Simulation summary

With SevenNet-l3i5 (machine-learned potential), we obtain for CaNi4O8 in R-3m (+0.5% (0001) biaxial strain) an average volume per atom of 12.3 Å3/atom. With HISS, we obtain for HfMoGe in Pnma (under uniaxial strain of +1% in the [010] direction) an average volume per atom of 16.9 Å3/atom. Calculations on MgCd6SeTe6 in R3m with HSE06 yield an average volume per atom of 34.1 Å3/atom. With PBEsol, we obtain for Al3BN2P2 in P-4m2 an average volume per atom of 12.8 Å3/atom. With rev-vdW-DF2, we obtain for Ti2W2Co2CuPt in Fmmm an average volume per atom of 13.7 Å3/atom. Calculations on KNa2Bi in Fm-3m with PBEsol yield an average volume per atom of 30.1 Å3/atom. With r2SCAN+SOC, we obtain for MgWRh2 in P4/mmm (+3% biaxial strain in the (100) plane) an average volume per atom of 15.4 Å3/atom. With r2SCAN, we obtain for CaEuPdPtGe6 in Amm2 an average volume per atom of 20.0 Å3/atom. Calculations on BaAuGe in P63/mmc with PET-MAD-S 1.6 (machine-learned potential) yield an average volume per atom of 28.0 Å3/atom. Experimentally, LiRhAl2 (Fm-3m) has a volume of 13.35 Å³/atom (diffraction). With PET-OMat-S (machine-learned potential), we obtain for LiRhAl2 in Fm-3m an average volume per atom of 13.7 Å3/atom. With HSE06, we obtain for CsSeO4 in P-1 an average volume per atom of 21.8 Å3/atom. Calculations on CsRb5Au2C8N8 in P1 with HSE06 yield an average volume per atom of 24.0 Å3/atom. With PBEsol, we obtain for CdPb3Sn2Se4Te2 in C2 (remark: doubtful: it relaxed to a cell whose proportions differ from the given one's by over 8%) an average volume per atom of 28.4 Å3/atom. Calculations on NiCuAl in Cmcm (-2.4% (010) biaxial strain) with r2SCAN yield an average volume per atom of 11.3 Å3/atom. With MACE-MPA-0 (machine-learned potential), we obtain for In2Al4N3Sb3 in P3m1 (remark: doubtful: it relaxed to a cell whose proportions differ from the given one's by over 8%) an average volume per atom of 20.7 Å3/atom. Calculations on Ga2Al2N3As in P3m1 with LDA yield an average volume per atom of 13.0 Å3/atom. With r2SCAN-L, we obtain for TiV in Pm-3m (remark: not the ground state; doubtful) an average volume per atom of 15.2 Å3/atom. As measured, unstrained NaH2N (Fddd) has a volume of 11.79 Å³/atom (diffraction). Calculations on NaH2N in P-421m (-1% (001) biaxial strain) with HSE06+D3 yield an average volume per atom of 9.5 Å3/atom. Experimentally, HgF2 (Fm-3m) has a volume of 14.17 Å³/atom (diffraction). Calculations on mercury difluoride (HgF2) in Pnma with r2SCAN yield an average volume per atom of 13.0 Å3/atom. Calculations on Zn5Ag in P4/mmm with r2SCAN yield an average volume per atom of 14.7 Å3/atom. Calculations on Sc2N in P-3m1 with LAK yield an average volume per atom of 16.6 Å3/atom. Calculations on TiRh5 in Cmmm with LDA yield an average volume per atom of 13.4 Å3/atom. Calculations on LaNi4Al in Cmmm with PBEsol yield an average volume per atom of 14.4 Å3/atom. Measurements on Na2TeO4 (Pbcn) find a volume of 13.22 Å³/atom (diffraction). Calculations on sodium tellurate(VI) (Na2TeO4) in I-42m with r2SCAN yield an average volume per atom of 18.9 Å3/atom. With LDA, we obtain for Na2InGaSe4 in I-4 (under 1.5 GPa pressure) (remark: doubtful: it relaxed to a cell whose proportions differ from the given one's by over 8%) an average volume per atom of 25.4 Å3/atom. Calculations on GaAl4N2P3 in I-4m2 (-0.8% (001) biaxial strain) with PET-OMat-S (machine-learned potential) yield an average volume per atom of 16.0 Å3/atom. With HISS, we obtain for BaSrCu in I4mm an average volume per atom of 39.8 Å3/atom. Calculations on CaMgAu2Zn in F222 with r2SCAN+D3(BJ)-ATM+SOC yield an average volume per atom of 20.4 Å3/atom. Calculations on TmBi2S4Br in P4/mmm with HSE06 yield an average volume per atom of 26.5 Å3/atom. Experiment gives MoSi2 (I4/mmm) a volume of 13.42 Å³/atom (diffraction). Calculations on moly disilicide (MoSi2) in Cmcm with LDA yield an average volume per atom of 13.3 Å3/atom. With r2SCAN, we obtain for CaZn3S2Se2 in R3m an average volume per atom of 23.6 Å3/atom. Experimentally, CsI3 (Pnma) has a volume of 47.45 Å³/atom (diffraction). With HSE06, we obtain for caesium triiodide (CsI3) in R-3m an average volume per atom of 50.6 Å3/atom.